First-principles data

Al2 As1 Ga4 P5 (space group No. 25), uniaxial strain ∥ [010]: -0.5% by r2SCAN → directionally averaged hole effective mass (harmonic mean) 0.261 m_e
Bi2P2S3 (space group R-3m) by PBEsol → E_f 0.03 eV per atom
Co1 Cu1 Pt2 (space group No. 10) by MACE-MPA-0 (machine-learned potential) → isotropic shear modulus μ (Hill approximation) 81.66 GPa, Young's modulus (Voigt–Reuss–Hill average) 217.1 GPa, isotropic Poisson ratio (VRH) 0.329, polycrystalline longitudinal elastic wave velocity vl 4.577 km s⁻¹, polycrystalline transverse sound velocity 2.309 km s⁻¹, θD from elastic constants 320.6 K
ZrHfO4 (space group Pmmn), on the lattice of ZrTiO4 by PBE (remark: doubtful) → directionally averaged hole effective mass (harmonic mean) 1.149 m_e
Cu3 Ge2 Ni3 (space group No. 160), at 3 gigapascals by r2SCAN → D(E) averaged from about 0.2 eV below to about 0.2 eV above EF 0.442 states/eV per atom
ordered Sc0.5Ga0.5N (space group No. 12) by PBE → mean atomic volume 10.7 A^3/atom
ordered MgS0.25Te0.75 (space group No. 115) by HSE06@PBE → computed Eg 2.85 eV
Al2 As3 In3 P2 (space group No. 160) by PBE+D3(BJ) → directionally averaged hole effective mass (harmonic mean) 0.139 m_e
O3 Ta1 Zn1 (space group No. 221) by PBE → E_f -1.92 eV per atom
Co1 Cu9 Pt2 (space group No. 123) by PW91 → D(E) averaged from about 0.4 eV below to about 0.4 eV above EF 0.611 states/eV per atom, spin polarization around the Fermi energy -42.49 %, maximum local spin moment 1.549 μB
L10 iron platinum, (001) biaxial strain, ε = +0.5% by SevenNet-0 (machine-learned potential) → mean atomic volume 14.1 A^3/atom [experiment: unstrained FePt (P4/mmm): volume 13.80 Å³/atom (diffraction)]
3R-gallium selenide, (0001) biaxial strain, ε = +1% by PBE+D3(BJ) → mean atomic volume 24.9 A^3/atom [experiment: unstrained GaSe (P63/mmc): volume 24.24 Å³/atom (diffraction)]
Sb2S3 (antimony trisulfide) (space group No. 166) by PBE+D3(BJ) → mean atomic volume 23.6 A^3/atom [experiment: Sb2S3 (Pnma): volume 24.33 Å³/atom (225 K, diffraction)]
Co1 Ni2 Pt1 Si4 (space group No. 6) by GFN1-xTB (tight binding) (remark: doubtful: it relaxed to a cell whose proportions differ from the given one's by over 8%) → isotropic shear modulus μ (Hill approximation) 46.17 GPa, Young's modulus (Voigt–Reuss–Hill average) 123.2 GPa, isotropic Poisson ratio (VRH) 0.334, polycrystalline longitudinal elastic wave velocity vl 5.080 km s⁻¹, polycrystalline transverse sound velocity 2.535 km s⁻¹, θD from elastic constants 351.5 K
cubic SRO (space group No. 221) by LDA → magnetic moment per atom 0.16 μ_B/atom [experiment: SrRuO3 (orthorhombic distorted perovskite (GdFeO3 type), Pnma): saturation moment per atom 0.28 μB (high-field magnetization)]
ScAlN2 (space group R-3m) by PET-OMat-S (machine-learned potential) → lowest q = 0 optical phonon frequency ν_opt (minus sign if imaginary) 205.8 cm-1